Q: What does LAK give for orthorhombic CaH₂ (space group Pnma) (fixed SrH₂ cell)?
A: The calculated lowest direct bandgap is 4.280 eV.

Q: What does GGA-PBE give for a 2D slab of Sc₂Te₃ (-1% uniaxial strain along the shortest lattice vector)?
A: The ⟨dNN⟩ is 2.885 Å, the separation of the outermost nuclei along the surface normal is 6.933 Å, the minimum distance from Te to its nearest neighbors is 2.842 Å, the longest Te–neighbour distance in the first coordination sphere is 3.073 Å and the in-plane transverse strain is 0.221 %.

Task: estimate the PET-OMat-S (machine-learned potential) result for RuAg2 (space group Fm-3m).
Answer: ΔHf 1.06 eV/atom

Q: What does GGA-PBE give for trigonal Al₃PAs₂ (space group P3m1) (biaxially strained by +1% in the (112̄0) plane)?
A: The calculated lowest direct bandgap is 1.807 eV.

Q: What does GGA-PBE give for rhombohedral ordered In₁.₅Al₀.₅O₃ (space group R3) (biaxially strained by -1% in the (101̄0) plane)?
A: The calculated Eg is 1.98 eV.

Q: What does RPBE+SOC give for trigonal YLaO₃ (space group P3̄m1) (biaxially strained by +2.4% in the (0001) plane)?
A: The E(ε) − E(0) is 11.36 meV/atom and the average in-plane stress (tensile positive) is 4.690 GPa.

Q: What does GGA-PBE give for orthorhombic NbTiZr₂C₂Si₂ (space group Pmm2) ((010) biaxial strain, ε∥ = +1.6%, ε⊥ = 0)?
A: The electronic density of states near the Fermi level (within about 0.2 eV) is 0.547 states/eV per atom.

Task: estimate the MACE-MPA-0 (machine-learned potential) result for hexagonal RePbO₃ (space group P6₃mc) (remark: doubtful: it relaxed to a cell whose proportions differ from the given one's by over 8%; without LO-TO splitting).
Answer: highest-frequency Γ mode without LO–TO splitting 609 cm-1

Task: estimate the GGA-PBE result for rhombohedral Bi₂Mn₃Zr₃ (space group R32) (fixed Zr₃Mo₃Bi₂ cell).
Answer: net magnetization 0.78 μ_B/atom

Q: What does HSE06@PBE give for trigonal Mg₃S₂Se (space group P3̄m1) (biaxially strained by -2% in the (112̄0) plane)?
A: The calculated lowest direct bandgap is 4.224 eV.

Q: What does HSE06@PBE give for CuAu-ordered GaP₀.₅As₀.₅ (space group P4̄m2)?
A: The calculated Eg is 1.59 eV.
In the lab, GaP0.5As0.5 (alloy, F-43m) shows a band gap of 2.05 eV.

Task: estimate the r²SCAN result for Rb3K3Ag2O2 (space group P-4m2).
Answer: calculated Eg 0.40 eV

Task: estimate the GGA-PBEsol result for orthorhombic FeHgBaAs₂ (space group F222).
Answer: largest local spin magnetic moment μ_spin 2.813 μ_B

Q: What does GGA-PBEsol give for hexagonal Mn₂CaBaO₆ (space group P6̄m2) (remark: not the ground state)?
A: The net magnetization is 0.60 μ_B/atom.

Q: What does GGA-PBE give for Cd2Sb2O7 (space group Fd-3m) (-1% biaxial strain in the (001) plane)?
A: The V/N is 12.8 Å^3/atom.

Q: What does GGA-PBEsol give for tetragonal Bi₂Ag (space group I4/mmm)?
A: The calculated Eg is 0.00 eV.
Experiment gives Bi2Ag (phase not stated) a band gap of 0 eV (a metal, no gap).

Task: estimate the HSE06@PBE result for W3MoSe6Te2 (space group P3m1) (-1.5% biaxial strain in the (0001) plane).
Answer: calculated lowest direct bandgap 1.804 eV

Q: What does GGA-PBE give for orthorhombic TaScO₄ (space group Pnc2) (-1.6% [001] uniaxial strain)?
A: The V/N is 11.8 Å^3/atom.

Task: estimate the r²SCAN result for orthorhombic NbTiSiGe (space group Pmm2) ((001) biaxial strain, ε∥ = +2%, ε⊥ = 0).
Answer: ⟨dNN⟩ 2.646 Å, minimum distance from Nb to its nearest neighbors 2.609 Å and longest Nb–neighbour distance in the first coordination sphere 3.210 Å

Task: estimate the GGA-PBE result for beta-Si3N4 (space group P63/m).
Answer: lattice parameter a 7.661 Å, unit cell dimension c 2.925 Å, mass per unit volume 3.134 g/cm³, ⟨dNN⟩ 1.744 Å, minimum distance from Si to its nearest neighbors 1.742 Å and longest Si–neighbour distance in the first coordination sphere 1.748 Å
Experimentally, it has a = 7.602, c = 2.906 Å (150 K, diffraction) and a density of 3200 kg/m³ (β).

Q: What does r²SCAN give for monoclinic LuCsC₂O₆ (space group C2/c) (-1% [100] uniaxial strain)?
A: The longest O–neighbour distance in the first coordination sphere is 1.290 Å and the mean transverse strain ε_trans is 0.311 %.

Q: What does PET-MAD-S 1.6 (machine-learned potential) give for monoclinic Al₂Ga₃InP₆ (space group Cm)?
A: The ΔHf is -0.55 eV/atom.

Task: estimate the r2SCAN+rVV10 result for rhombohedral InBi₂SbSe₆ (space group R3m).
Answer: harmonic mean of the directional hole effective masses 0.338 mₑ

Task: estimate the GGA-PBE result for hexagonal InP (space group P6₃/mmc).
Answer: electronic density of states near the Fermi level (within about 0.2 eV) 0.366 states/eV per atom, average vF 6.510 10⁵ m/s and relative energy vs. the sphalerite-type polymorph 303.9 meV/atom